We ran RPBE on rock-salt AgCl (Fm-3m) (+2.25% shear strain between [110] and [001]) and found that its theoretical E_gap is 1.02 eV. In experiments on unstrained AgCl (Fm-3m), the band gap is 3.25 eV (4.2 K, optical absorption).
We ran PBE on PbSb2O6 (P-31m) (+1% biaxial strain in the (11-20) plane) and found that its theoretical E_gap is 2.03 eV. As measured, PbSb2O6 (P-31m) has an optical gap of 3.54 eV (taking the edge as indirect, at an unstated temperature, by diffuse reflectance, on a powder).